With PBE, we obtain for trigonal barium silicide (remark: without LO-TO splitting) a highest optical phonon frequency at Γ of 390 cm-1. Experimentally, BaSi2 (orthorhombic, Pnma) has a highest zone-centre phonon of 486 cm⁻¹ (film, Raman microscopy).

With CHGNet 0.3.0 (machine-learned potential), we obtain for LaLuAl2O6 in I-42m (remark: without LO-TO splitting) a highest optical phonon frequency at Γ of 738 cm-1.

Calculations on ScInAlN3 in I4mm with PET-OMAD-S (machine-learned potential) (remark: without LO-TO splitting) yield a highest optical phonon frequency at Γ of 695 cm-1.

Calculations on rocksalt zirconium(III) nitride with AM05 (remark: without LO-TO splitting) yield a highest optical phonon frequency at Γ of 501 cm-1.

With GFN1-xTB (tight binding), we obtain for GeSi3 in P3m1 (under biaxial strain of -1.2% in the (0001) plane) (remark: without LO-TO splitting) a highest optical phonon frequency at Γ of 462 cm-1. As measured, Si0.75Ge0.25 (diamond-type random alloy, Fd-3m) has a highest zone-centre phonon of 502 cm⁻¹ (film, 300 K, Raman scattering).

Calculations on galena (PbS) in Fm-3m (+1.5% uniaxial strain along [001]) with LDA (remark: without LO-TO splitting) yield a highest optical phonon frequency at Γ of 89 cm-1. Experimentally, unstrained PbS (Fm-3m) has a highest zone-centre phonon of 65 cm⁻¹ (at 300 K).

Calculations on MgCdZn2Te4 in P3m1 with PBE (remark: without LO-TO splitting) yield a highest optical phonon frequency at Γ of 263 cm-1.

With PET-OMAD-S (machine-learned potential), we obtain for CdHg2Se3 in Cm (remark: without LO-TO splitting) a highest optical phonon frequency at Γ of 187 cm-1.

With MACE-MPA-0 (machine-learned potential), we obtain for CuAgCl2 in P-4m2 (2 GPa) (remark: doubtful: it relaxed to a cell whose proportions differ from the given one's by over 8%; without LO-TO splitting) a highest optical phonon frequency at Γ of 225 cm-1.

With PBEsol, we obtain for a freestanding sheet of Pb2SSe (remark: doubtful; without LO-TO splitting) a highest optical phonon frequency at Γ of 249 cm-1.

Calculations on wurtzite aluminium arsenide in P63mc with CHGNet 0.3.0 (machine-learned potential) (remark: without LO-TO splitting) yield a highest optical phonon frequency at Γ of 208 cm-1. In the lab, AlAs (zinc blende, F-43m) shows a highest zone-centre phonon of 363 cm⁻¹ (Raman).

With PBEsol, we obtain for GaAlN2 in P3m1 ([11-20] axis strained uniaxially by +1%) (remark: without LO-TO splitting) a highest optical phonon frequency at Γ of 697 cm-1.

With PBEsol, we obtain for a sheet of BiSbTe3 (remark: without LO-TO splitting) a highest optical phonon frequency at Γ of 171 cm-1.

With PBEsol, we obtain for Mg2HgSeTe2 in I-4m2 (under biaxial strain of +2.4% in the (001) plane) (remark: without LO-TO splitting) a highest optical phonon frequency at Γ of 255 cm-1.

With PBEsol, we obtain for TiN in Fm-3m (on the lattice of ZrN) (remark: without LO-TO splitting) a highest optical phonon frequency at Γ of 281 cm-1.

Calculations on mercuric phosphide (Hg3P2) in Ia-3 with MACE-MPA-0 (machine-learned potential) (remark: without LO-TO splitting) yield a highest optical phonon frequency at Γ of 280 cm-1.

With MACE-MPA-0 (machine-learned potential), we obtain for Ag2In2SnSb in P-4m2 (remark: without LO-TO splitting) a highest optical phonon frequency at Γ of 121 cm-1.

With PBEsol, we obtain for titanium monosilicide (TiSi) in Cmmm ([001] axis strained by -3.6%, remaining dimensions unchanged) (remark: without LO-TO splitting) a highest optical phonon frequency at Γ of 403 cm-1.

Calculations on nickel monosilicide (NiSi) in Pmmn ([100] axis strained by -2.25%, remaining dimensions unchanged) with LDA (remark: without LO-TO splitting) yield a highest optical phonon frequency at Γ of 437 cm-1. Measurements on NiSi (Pnma) find a highest zone-centre phonon of 398 cm⁻¹ (film, Raman scattering at room temperature).

With PBEsol, we obtain for LaZn in Pm-3m (remark: without LO-TO splitting) a highest optical phonon frequency at Γ of 123 cm-1.

Calculations on Co2NiSn6 in P-3m1 with SevenNet-0 (machine-learned potential) (remark: without LO-TO splitting) yield a highest optical phonon frequency at Γ of 160 cm-1.

Calculations on zinc tin diarsenide (ZnSnAs2) in P-4m2 (keeping the ZnSnP2 lattice) with PET-OMat-S (machine-learned potential) (remark: without LO-TO splitting) yield a highest optical phonon frequency at Γ of 276 cm-1.

With r²SCAN, we obtain for Sn3Ge in P-4m2 (under biaxial strain of -2.4% in the (001) plane) (remark: without LO-TO splitting) a highest optical phonon frequency at Γ of 222 cm-1.

With PBEsol+D3(BJ), we obtain for GaB3N2P2 in Pmm2 (remark: without LO-TO splitting) a highest optical phonon frequency at Γ of 1463 cm-1.

With PBEsol, we obtain for rhombohedral barium metatitanate (under biaxial strain of +3% in the (0001) plane) (remark: without LO-TO splitting) a highest optical phonon frequency at Γ of 515 cm-1. Measurements on unstrained BaTiO3 (R3m) find a highest zone-centre phonon of 522 cm⁻¹ (single crystal, Raman scattering).

With MACE-MPA-0 (machine-learned potential), we obtain for YSbO4 in I41/amd (remark: without LO-TO splitting) a highest optical phonon frequency at Γ of 768 cm-1.

With PBE+D3(BJ), we obtain for W2S3Se in P3m1 (under biaxial strain of -2.4% in the (0001) plane) (remark: without LO-TO splitting) a highest optical phonon frequency at Γ of 441 cm-1.

Calculations on Y2Sc5GaN8 in P4/mmm (+2% biaxial (001) strain at constant perpendicular cell length) with PBEsol (remark: without LO-TO splitting) yield a highest optical phonon frequency at Γ of 631 cm-1.

Calculations on Zn6SeTe5 in Cm with PET-MAD-S 1.6 (machine-learned potential) (remark: without LO-TO splitting) yield a highest optical phonon frequency at Γ of 200 cm-1.

With vdW-DF-cx, we obtain for Cs2FBr in R-3m (on the lattice of Cs2FCl) (remark: without LO-TO splitting) a highest optical phonon frequency at Γ of 175 cm-1.

Calculations on Mg2AlTaO6 in P4/mmm with MACE-MPA-0+D3(BJ) (machine-learned potential) (remark: without LO-TO splitting) yield a highest optical phonon frequency at Γ of 819 cm-1.

With PET-OMat-S (machine-learned potential), we obtain for lead(II) zirconate (PbZrO3) in Amm2 (remark: without LO-TO splitting) a highest optical phonon frequency at Γ of 534 cm-1.